DFT results

VSnO$_{4}$(100) slab [Cmmm, no. 65], 9.7 Å film by vdW-DF-C09 -> density of states within about 0.2 eV of the Fermi level 0.194 states/eV per atom, spin polarisation near the Fermi level 99.66 %, largest spin moment on one atom 1.085 μB
GeSiCSn [P3m1], (11-20) surface, 5.6 Å film by PBEsol -> work function 5.0 eV
InGa$_{2}$B$_{3}$N$_{3}$P$_{3}$ [P31m, no. 157] by PBE (remark: doubtful: the gap is so narrow that the bands may be inverted) -> mean electron mass 0.20 electron masses
hexagonal CdTe(11$\bar{2}$0) slab, 9.3 Å film by HSE06@PBE -> calculated smallest direct gap 2.205 eV [experiment: CdTe (P63mc): band gap 1.47 eV (film, UV-Vis absorption)]
Zn$_{5}$Ga [P$\bar{6}$m2, no. 187], Al$_{\mathrm{Zn}}$ defect (site 2 of 3), 20% Al by PBEsol -> density of states within about 0.4 eV of the Fermi level 0.307 states/eV per atom
cubic CsCaCl$_{3}$, Cd$_{\mathrm{Ca}}$ defect, 1 in 7 by LDA -> calculated widest gap near the Fermi level 4.715 eV, calculated gap between filled and empty levels 4.715 eV
AgGaO2 [P3m1] by PBE -> volume 14 Å³ per atom [experiment: AgGaO2 (Pna21): volume 13.59 Å³/atom (293 K, diffraction)]
3R-MoS$_{2}$ [R3m, no. 160], atomically thin sheet, 2 layers by non-SCC DFTB+LJ (tight binding) -> calculated band gap 2.0 eV
MoWO$_{6}$ [Amm2, no. 38] by HSE06@PBE -> calculated band gap 3.0 eV
V$_{2}$AsP [Amm2, no. 38] by PET-OMat-S (machine-learned potential) -> energy of formation -0.6 eV per atom
NaAgSc$_{2}$TeSe$_{3}$ [Pmmm, no. 47] by LDA -> density of states within about 0.4 eV of the Fermi level 0.258 states/eV per atom
TaZrCu [I4mm, no. 107] by r2SCAN+SOC -> density of states within about 0.2 eV of the Fermi level 0.845 states/eV per atom
1T-TaSe$_{2}$ [P$\bar{3}$m1, no. 164], P$_{\mathrm{Se}}$ defect, under -2.25% of biaxial strain in the (0001) plane, 25% P by PBE+D3(BJ) -> lattice constant a 3.361 Å, lattice constant c 5.970 Å, mean distance from the doped site to its 3 nearest neighbours 2.467 Å, change in volume per atom -4.125 %
O3-NaRhO$_{2}$ [R$\bar{3}$m, no. 166], neutral Vac$_{\mathrm{Na}}$ defect, 28-atom cell, from the pure elements by PBE (remark: doubtful: it includes the strain energy of another functional's geometry) -> defect formation energy 2.1 eV
TiS$_{3}$ [P2$_{1}$/m, no. 11] by PBE+D3(BJ) -> bulk modulus 47 GPa
CsTlI3 [Pm-3m] by LDA -> density of states within about 0.4 eV of the Fermi level 0.213 states/eV per atom
SnC2Si5 [Amm2] by PBE (remark: doubtful: the average over energy may be far from the value at the Fermi level itself, and can even change the other way) -> density of states within about 0.4 eV of the Fermi level 0.218 states/eV per atom
24R-SiC, N$_{\mathrm{C}}$ defect (site 7 of 8), 12.5% N by PBEsol -> lattice constant a 3.079 Å, lattice constant c 59.82 Å, mean distance from the doped site to its 4 nearest neighbours 1.870 Å, change in volume per atom -1.153 %
NiSi$_{2}$P$_{3}$(100) slab [Imm2, no. 44], 10.5 Å film by r2SCAN -> work function 5.4 eV
PdAg$_{3}$ [Pnnm, no. 58] by PBE -> density of states within about 0.2 eV of the Fermi level 0.353 states/eV per atom
In2Al3Sb5 [R3m], (11-20) surface, 6.8 Å film by PBE -> ionization potential 4.8 eV
CsNaF$_{2}$(11$\bar{2}$0) slab [R$\bar{3}$m, no. 166], 7.6 Å film by HSEsol -> calculated band gap 6.3 eV
MgTa$_{2}$O$_{6}$ [Pmn2$_{1}$, no. 31], neutral Vac$_{\mathrm{Mg}}$ defect, 36-atom cell, from the pure elements by PBEsol -> defect formation energy 8.1 eV
MgCdZn2S4 [P3m1] by PET-MAD-S 1.6 (machine-learned potential) (remark: without LO-TO splitting) -> top optical phonon 382 cm⁻¹
WSSe [P$\bar{3}$m1, no. 164] by PET-OMat-S+D3(BJ) (machine-learned potential) -> volume 19 Å³ per atom
MoB4 [Immm] by PBEsol -> density of states within about 0.4 eV of the Fermi level 0.099 states/eV per atom
alpha-SnSe [Pnma, no. 62], atomically thin sheet, 2 layers by rVV10 -> cleavage energy 0.5 J/m²
HfTiGe$_{2}$Si$_{2}$ [C2, no. 5] by PBEsol -> lattice constant a 4.995 Å, lattice constant b 8.542 Å, lattice constant c 5.066 Å, density 7.550 g/cm³, mean distance to the nearest neighbour 2.621 Å, β of the conventional cell 119.5 °
RbO [Immm], (100) surface, 6.2 Å film by r2SCAN -> ionization potential 2.1 eV
CuO(101) slab [P4$_{2}$/mmc, no. 131], 10.1 Å film by PBEsol+D3(BJ) -> work function 5.4 eV [experiment: CuO (C2/c): work function 5.34 eV (photoemission)]
titanium bismuth iron oxide TiBiFe2O6 [R3, no. 146] by WC (remark: not the ground state) -> net moment 0.9 μB per atom
HfZrAs3Se [Cmm2], P substituting for As (5-fold site), under +3% of biaxial strain in the (110) plane (on the ordered crystal's own axes), 1 in 12 by r2SCAN (remark: doubtful: it includes the strain energy of another functional's geometry) -> substitution energy 0.0 eV